Simulation summary

Calculations on trigonal Cd2Hg4S5Se (space group P3m1) with DFT-PBEsol yield a formation energy per atom of -0.31 eV/atom.
Calculations on rhombohedral Br6KRe (space group R-3) ((0001) plane strained biaxially by -3%, remaining dimensions unchanged) with DFT (r2SCAN) yield a net magnetization of 0.25 μB/atom.
With AM05, we obtain for RbOsF6 (space group R-3m) a m_e* of 4.88 m_e.
Calculations on orthorhombic AgAuPd2Zn (space group Cmcm) with r2SCAN+SOC yield a N(E) within ~0.2 eV of E_F of 0.273 states/eV per atom.
Calculations on tetragonal CrCu2NZn (space group P4/mmm) with DFT-PBEsol yield a mass per unit volume of 7.649 g/cm^3, a mean nearest-neighbour distance of 2.062 angstrom, a unit cell dimension a of 3.870 angstrom, a c-axis lattice parameter of 3.747 angstrom and an average nearest-neighbor distance at the 2-coordinate Cu site of 1.935 angstrom.
Calculations on AuAlO2 (space group Pna21) with DFT (r2SCAN) yield a harmonic mean of the directional hole effective masses of 1.921 m_e.
With DFT (r2SCAN), we obtain for tetragonal AlCdRh4TiZn (space group P4mm) (uniaxial [001] strain of +3%) a unit cell dimension a of 4.258 angstrom, a c-axis lattice parameter of 12.74 angstrom, a mass per unit volume of 9.551 g/cm^3, a mean nearest-neighbour distance of 2.638 angstrom, a shortest Ti–neighbor distance in the first coordination shell of 2.623 angstrom and a maximum distance from Ti to its first-shell neighbors of 3.308 angstrom.
Calculations on monoclinic C18H10Te2 (space group P2_1/c) with r2SCAN+D3(BJ) yield a lowest q = 0 optical phonon frequency ν_opt (minus sign if imaginary) of 25.10 1/cm.
With DFT (r2SCAN), we obtain for trigonal BrCsO6Pd (space group P312) (constrained to the CsPdO6I lattice) a Hill shear modulus of 24.57 GPa, an E_Hill of 61.94 GPa, a C11 of 130.7 GPa, a C12 of 45.94 GPa and a C13 of 10.47 GPa.
Calculations on rhombohedral BiCoO (space group R-3m) with DFT-PBEsol yield a formation energy per atom of -0.35 eV/atom.
Calculations on SrTlO6I (space group P312) with MACE-MPA-0 (machine-learned potential) yield a lowest q = 0 optical phonon frequency ν_opt (minus sign if imaginary) of 58.91 1/cm.
With DFT-PBEsol, we obtain for FePO4 (space group I41/a) (at 6 GPa) a calculated bandgap energy of 0.73 eV.
Calculations on LiNbO3-type ZnSnO3 (space group R3c) (+1.2% uniaxial strain along [1-100]) with hybrid DFT (HSE06) yield a m_e* of 0.23 m_e.
Calculations on a two-dimensional (2D) nanosheet of S3Sb4Se3 (in-plane ε_xx = ε_yy = +2%) with SCAN yield a m_e* of 0.20 m_e.
Calculations on Zr2Pt2Se5Te3 (space group Pm) (-0.8% uniaxial strain along [100]) with rev-vdW-DF2 yield a calculated bandgap energy of 0.00 eV.
With OFR2, we obtain for tetragonal Mo2O8PbSr (space group I-4) (uniaxial [001] strain of +1.6%) a V/N of 14.7 Å³ per atom.
Calculations on hexagonal antimony(V) chloride (space group P6_3/mmc) (pressurized to 1.5 GPa) with TASK yield a m_e* of 0.46 m_e.
With DFT (LDA), we obtain for monoclinic AlSe4Ta (space group P2/m) a N(E) within ~0.2 eV of E_F of 0.210 states/eV per atom.
With vdW-DF-C09, we obtain for trigonal C4SiTa2Ti (space group P3m1) ((10-10) plane strained biaxially by +2%, remaining dimensions unchanged) a N(E) within ~0.2 eV of E_F of 0.498 states/eV per atom.
With r2SCAN+D3(BJ)-ATM, we obtain for chlorothiazide (C7H6ClN3O4S2) (space group P1) (remark: doubtful: the cell isn't fully relaxed) a V/N of 11.3 Å³ per atom. Experiment gives C7H6ClN3O4S2 (P1) a volume of 11.34 Å³/atom (130 K, diffraction).
With WC, we obtain for monoclinic HfN2TiV2 (space group Pm) (remark: doubtful: the cell's symmetry or starting geometry may have kept it from a lower structure) a N(E) within ~0.2 eV of E_F of 0.721 states/eV per atom.
Calculations on tetragonal MoPt4 (space group I4/mmm) with PET-MAD-S 1.6 (machine-learned potential) yield a C44 of 67.90 GPa, a Poisson's ratio (Voigt–Reuss–Hill average) of 0.335, an aggregate compressional wave velocity V_P of 4.237 km s⁻¹, a polycrystalline transverse sound velocity of 2.113 km s⁻¹ and a Debye temperature from elastic constants of 284.3 K.
With SOGGA, we obtain for rhombohedral Al2As5In6Sb3 (space group R3m) (pressurized to 1 GPa) a V/N of 28.4 Å³ per atom.
With DFT (r2SCAN), we obtain for Pd3Pt3Ge8 (space group P2/m) (P2/m order with 0% unlike pairs) a V/N of 17.5 Å³ per atom.
Calculations on tetragonal Cd7MgTe8 (space group I-42m) with TM (remark: doubtful: it includes the strain energy of another functional's geometry) yield a formation energy per atom of -0.39 eV/atom.
With mBJ, we obtain for orthorhombic Ca3CdS4 (space group Pmmm) a median optical transition energy of 6.906 eV.
Calculations on carbon dioxide phase III (pressurized to 4 GPa) with HSE06+D3 yield a unit cell dimension a of 5.047 angstrom, a b lattice parameter of 4.548 angstrom, a c-axis lattice parameter of 6.192 angstrom, a mass per unit volume of 2.057 g/cm^3, a mean nearest-neighbour distance of 1.160 angstrom and a shortest C–neighbor distance in the first coordination shell of 1.160 angstrom. Experiment gives CO2 (cubic, Pa-3) at ambient pressure a density of 1.56 g/cm³ (194 K).
With DFT (r2SCAN), we obtain for orthorhombic CoSe5Ta (space group Cmcm) (constrained to the TaCoTe5 lattice) a net magnetization of 0.22 μB/atom.
With LAK, we obtain for Cu3Au-type Pd3Sn (biaxial ε_∥ = -2%, (001) plane) a V/N of 17.0 Å³ per atom. As measured, unstrained Pd3Sn (Pm-3m) has a volume of 15.61 Å³/atom (diffraction).
Calculations on trigonal Cl6Li2Te (space group P-31m) (P-31m ordering, 33% unlike pairs) with DFT (LDA) yield a V/N of 19.8 Å³ per atom.
Calculations on Sc4SbS2 (space group Cmcm) with r2SCAN+SOC yield a calculated bandgap energy of 0.00 eV.
Calculations on rhombohedral bismuth nickel oxide (space group R3m) with DFT (r2SCAN) yield a net magnetization of 0.20 μB/atom.